compound; space group; case; expt.; theory; remark; result
YCu; Pm-3m; external pressure of 4 GPa; -; DFT-PBE; -; "N(E) within ~0.2 eV of EF 0.582 states/eV per atom; avg. Fermi velocity vF 5.855 10⁵ m/s; free-carrier plasma energy averaged over all directions 5.243 eV; orientation-averaged ρλ product 11.09 10⁻¹⁶ Ω m²"
Ti2Ta3Nb3C4; P3m1; -1% axial strain in the [0001] direction; -; DFT-r2SCAN; -; "N(E) within ~0.4 eV of EF 0.505 states/eV per atom; elastic strain energy 1.718 meV atom⁻¹; uniaxial normal stress (compression negative) -4.158 GPa"
Tl6NbAsSe8; P-43m; biaxially strained by -3% in the (001) plane; -; DFT-PBE; -; "ρ 6.772 g/cm3; mean nearest-neighbour distance 2.711 Å; shortest Se–neighbor distance in the first coordination shell 2.375 Å; maximum distance from Se to its first-shell neighbors 2.418 Å; strain along the (001) plane normal 1.924 %"
ordered Ge0.5Si2.5N4; Pm; +1.5% axial strain in the [010] direction; -; DFT-PBE; -; "elastic strain energy 3.306 meV atom⁻¹; uniaxial normal stress (compression negative) 6.489 GPa"
tungsten disulfide; P63/mmc; (0001) in-plane biaxial strain of +3.6%, no out-of-plane cell relaxation; WS2 (P63/mmc): highest zone-centre phonon = 438 cm⁻¹ (at 300 K, by infrared reflectance, on a pressed pellet); optB88-vdW; without LO-TO splitting; highest phonon wavenumber at q = 0 (without LO–TO splitting) 405 cm^-1
layered Li2MnO3; -; +1.6% axial strain in the [010] direction; -; DFT (LDA); -; "maximum distance from O to its first-shell neighbors 2.114 Å; average transverse strain -0.311 %"
AuHO2; -; atomically thin sheet; -; r2SCAN+D3(BJ); without LO-TO splitting; highest phonon wavenumber at q = 0 (without LO–TO splitting) 1932 cm^-1
CuMnS2; R-3m; fixed CuMnSe2 cell; -; LAK; -; "N(E) within ~0.2 eV of EF 0.365 states/eV per atom; avg. Fermi velocity vF 4.933 10⁵ m/s; spin polarization around the Fermi energy 99.99 %; maximum site-projected spin moment 4.292 μ_B"
ordered FeGe0.25Si0.75; R3; biaxially strained by -2% in the (0001) plane; -; MACE-MPA-0 (machine-learned potential); -; "elastic strain energy 11.51 meV atom⁻¹; avg. in-plane stress (+ = tension) -8.607 GPa"
Sr2HfZrO6; I4/m; -; -; DFT-PBE; -; "a-axis lattice constant 5.799 Å; length of lattice vector c 8.373 Å; ρ 6.381 g/cm3; mean nearest-neighbour distance 2.200 Å; shortest Zr–neighbor distance in the first coordination shell 2.099 Å; maximum distance from Zr to its first-shell neighbors 2.107 Å"
GaSnSbS4; -; sheet; -; GLLB-SC; -; hole effective mass mh* harmonically averaged over directions 0.435 m₀
NbWS4; -; atomically thin sheet, under an in-plane biaxial strain of +2%; -; DFT (LDA); -; "N(E) within ~0.2 eV of EF 0.422 states/eV per atom; elastic strain energy 12.18 meV atom⁻¹; mean normal membrane stress (tension positive) 3.124 N/m"
trirutile nickel tantalate; -; magnetic ordering: ferromagnetic; NiTa2O6 (P42/mnm): ordered moment = 1.6 μB (for Ni, 1.5 K, neutron powder diffraction); r2SCAN0; -; maximum site-projected spin moment 1.757 μ_B
RbAgI2; P-3m1; external pressure of 3 GPa; -; DFT-PBEsol; -; cell volume per atom 32.1 A^3/atom
PtCuAl; F-43m; -; -; DFT-PBE; -; heat of formation -0.44 eV atom⁻¹
hcp niobium; -; -; Nb (Im-3m): volume = 17.98 Å³/atom (diffraction); DFT-PBE; -; cell volume per atom 18.8 A^3/atom
praseodymium cuprate; I4/mmm; -; volume = 13.69 Å³/atom (diffraction); PET-OMat-S (machine-learned potential); -; cell volume per atom 14.2 A^3/atom
strontium oxide; P4/nmm; -; SrO (NaCl type, Fm-3m): smallest direct gap = 5.79 eV (single crystal, 2 K, direct gap at X point); revTPSS; -; calculated smallest valence-to-conduction band gap at the same k-point 3.603 eV
Sn6C5Ge; P3m1; -; -; revTPSS; -; calculated band gap 0.00 eV
LaY2ScO6; P3m1; -; -; GW (G0W0@PBEsol); -; calculated band gap 5.57 eV
R-manganese dioxide; -; (001) in-plane biaxial strain of +3%, no out-of-plane cell relaxation; -; DFT-PBE; -; "mean nearest-neighbour distance 1.926 Å; shortest O–neighbor distance in the first coordination shell 1.923 Å; maximum distance from O to its first-shell neighbors 1.950 Å"
ordered In0.5Al0.5N; P3m1; biaxially strained by +1% in the (11-20) plane; -; DFT-PBEsol; -; softest optical mode frequency at q = 0 (negative if unstable) 142.2 cm^-1
Ag9InSnBi; P3m1; +2% biaxial strain in the (0001) plane; -; MS2; -; N(E) within ~0.4 eV of EF 0.337 states/eV per atom
MnCoPd3Fe3; Pmm2; -; -; SevenNet-l3i5 (machine-learned potential); without LO-TO splitting; highest phonon wavenumber at q = 0 (without LO–TO splitting) 295 cm^-1
Ga2AlBN4; P3m1; -; -; MACE-MPA-0 (machine-learned potential); -; cell volume per atom 10.0 A^3/atom
CuGaO2; P-6m2; -; -; MACE-MPA-0 (machine-learned potential); -; heat of formation -1.05 eV atom⁻¹
Pt7Si4; P-6m2; -; -; DFT-PBE; -; "ρ 14.02 g/cm3; mean nearest-neighbour distance 2.453 Å; a-axis lattice constant 3.975 Å; length of lattice vector c 12.79 Å; average first-shell bond length around the Pt site 2.840 Å"
LaBiFe2O6; R3; biaxially strained by -2% in the (0001) plane; -; DFT-PBE; -; cell volume per atom 12.3 A^3/atom
TiFeCoNi; P4mm; -; -; WC; -; net magnetic moment μ 0.81 μ_B/atom
Y3In2Al2GaN8; Cm; +2.4% axial strain in the [100] direction; -; PET-OMAD-S (machine-learned potential); -; cell volume per atom 12.1 A^3/atom
InAl2N3; Cm; -; -; DFT-PBE; -; "shortest N–neighbor distance in the first coordination shell 1.860 Å; maximum distance from N to its first-shell neighbors 2.186 Å"
CSi9; I-4; -; -; revPBE; -; conduction-band effective mass 0.27 m₀